DFT results

Co4GeSi3 (space group R3) by DFT (LDA) → ΔEf -0.63 eV per atom
zinc-blende Si0.5Ge0.5, (001) plane strained biaxially by -0.5% by DFT-PBEsol → theoretical density 3.963 g/cc, nearest-neighbor distance averaged over all atoms 2.393 angstrom, shortest Ge–neighbor distance in the first coordination shell 2.393 angstrom, longest Ge–X distance (X = first-shell neighbor) 2.393 angstrom, strain perpendicular to the (001) plane 0.379 %
Mg3P2 (space group P-3m1, #164) by AM05 → computed energy band gap 1.12 eV; vs observed: Mg3P2 (Ia-3): band gap 1.6 eV (approximate value)
rock-salt YS, uniaxial [110] strain of +2%, laterally clamped by DFT-PBEsol → electrical resistivity at 300 K 22.1 μΩ cm
antifluorite Li2Se, at a pressure of 6 GPa by PET-OMat-S+D3(BJ) (machine-learned potential) → mean atomic volume 14.8 Å³ per atom; vs observed: Li2Se (Fm-3m) at ambient pressure: volume 18.05 Å³/atom (diffraction)
half-Heusler TiCoSb, (001) plane strained biaxially by +2.4% by DFT-PBEsol → polarization-averaged long-wavelength refractive index 4.525
K2Mg2SbP (space group Imma) by PET-OMAD-S (machine-learned potential) → bulk modulus B0 24 GPa
B3 AlSb, -1.5% [110] uniaxial strain by DFT-HSE06 → computed energy band gap 1.68 eV; vs observed: unstrained AlSb (F-43m): band gap 1.6 eV
rock-salt SrSe (space group Fm-3m) by PET-OMAD-S (machine-learned potential) → aggregate compressional wave velocity VP 4.047 km s⁻¹, transverse elastic wave velocity in the polycrystal 2.398 km s⁻¹, elastic Debye temperature θD 255.2 K
KMgSb (space group P4/nmm) by PET-OMAD-S (machine-learned potential) → Hill shear modulus 14.50 GPa, E_VRH 35.96 GPa, stiffness matrix element C11 50.96 GPa, stiffness matrix element C12 9.32 GPa, stiffness matrix element C13 13.26 GPa, stiffness matrix element C33 35.38 GPa
gamma-TiAl by DFT-PBEsol → stiffness matrix element C13 91.45 GPa, stiffness matrix element C33 175.0 GPa, stiffness matrix element C44 120.0 GPa, Poisson's ratio (Voigt–Reuss–Hill average) 0.254, aggregate compressional wave velocity VP 7.384 km s⁻¹, transverse elastic wave velocity in the polycrystal 4.241 km s⁻¹; vs observed: TiAl (γ, P4/mmm): Poisson's ratio 0.238
ordered In0.5Ga0.5N (space group P3m1, #156), (0001) plane strained biaxially by -1.2% by DFT-PBE → me* 0.06 mₑ